Computed values

Ge2SbAlSe5 (P3m1), (0001) biaxial strain, ε = +0.8% / rev-vdW-DF2 / length of lattice vector a 3.941 angstrom / lattice parameter c 15.77 angstrom / D_calc 5.391 g/cm³ / mean nearest-neighbour (NN) spacing 2.721 angstrom / min. Ge–1NN distance 2.754 angstrom / d_max from Ge to its first coordination shell 2.868 angstrom
PbZn2PAs (P4mm) / PBE / length of lattice vector a 4.149 angstrom / lattice parameter c 7.016 angstrom / D_calc 6.101 g/cm³ / mean nearest-neighbour (NN) spacing 2.613 angstrom
NiPd2In (F-43m), at 4 GPa / PBEsol / length of lattice vector a 6.133 angstrom / D_calc 11.12 g/cm³ / mean nearest-neighbour (NN) spacing 2.656 angstrom / min. Pd–1NN distance 2.656 angstrom / d_max from Pd to its first coordination shell 2.656 angstrom / change in cell volume -2.179 %
PtCuAl (P3m1) / PBE / length of lattice vector a 2.852 angstrom / lattice parameter c 6.151 angstrom / D_calc 10.95 g/cm³ / mean nearest-neighbour (NN) spacing 2.575 angstrom
SrMgCr4O8 (Imm2) / PBE+U / length of lattice vector a 7.636 angstrom / unit-cell parameter b 9.314 angstrom / lattice parameter c 5.477 angstrom
thortveitite-type indium pyrosilicate, at 6 GPa / PBEsol / length of lattice vector a 6.574 angstrom / unit-cell parameter b 8.513 angstrom / lattice parameter c 4.678 angstrom / D_calc 5.162 g/cm³ / mean nearest-neighbour (NN) spacing 1.711 angstrom / min. Si–1NN distance 1.612 angstrom; vs experiment: In2Si2O7 (C2/m): a = 6.626, b = 8.604, c = 4.707 Å (single crystal, 300 K, single-crystal X-ray diffraction, on the paper's own axes); In2Si2O7 (C2/m) at ambient pressure: density 5112 kg/m³
ordered K1.5Li1.5P0.5As0.5 (R3m) / PBEsol / length of lattice vector a 5.856 angstrom / lattice parameter c 21.69 angstrom / D_calc 1.887 g/cm³ / mean nearest-neighbour (NN) spacing 2.772 angstrom / min. K–1NN distance 3.224 angstrom / d_max from K to its first coordination shell 4.019 angstrom
Pb2TiSnO6 (Amm2) / PBEsol / length of lattice vector a 3.990 angstrom / unit-cell parameter b 7.960 angstrom / lattice parameter c 8.228 angstrom / D_calc 8.602 g/cm³ / mean nearest-neighbour (NN) spacing 2.042 angstrom
La5YO9 (P3m1) / PBE / length of lattice vector a 3.898 angstrom / lattice parameter c 18.39 angstrom / D_calc 6.362 g/cm³ / mean nearest-neighbour (NN) spacing 2.402 angstrom / min. La–1NN distance 2.339 angstrom / d_max from La to its first coordination shell 2.766 angstrom
VCrSe2 (C2/m) / PBE / length of lattice vector a 6.237 angstrom / unit-cell parameter b 3.866 angstrom / lattice parameter c 6.005 angstrom / D_calc 5.986 g/cm³ / mean nearest-neighbour (NN) spacing 2.576 angstrom / conventional unit cell angle β 91.78 °
ordered Ga0.25Al0.75N (C2/m), (001) biaxial strain, ε = -1% / PBEsol / length of lattice vector a 10.20 angstrom / unit-cell parameter b 3.270 angstrom / lattice parameter c 10.30 angstrom / D_calc 4.304 g/cm³ / mean nearest-neighbour (NN) spacing 1.899 angstrom / min. Ga–1NN distance 1.916 angstrom
Sc2GaN3 (P-3m1) / PBEsol / length of lattice vector a 3.124 angstrom / lattice parameter c 7.491 angstrom / D_calc 5.288 g/cm³ / mean nearest-neighbour (NN) spacing 2.183 angstrom / min. N–1NN distance 2.156 angstrom / d_max from N to its first coordination shell 2.224 angstrom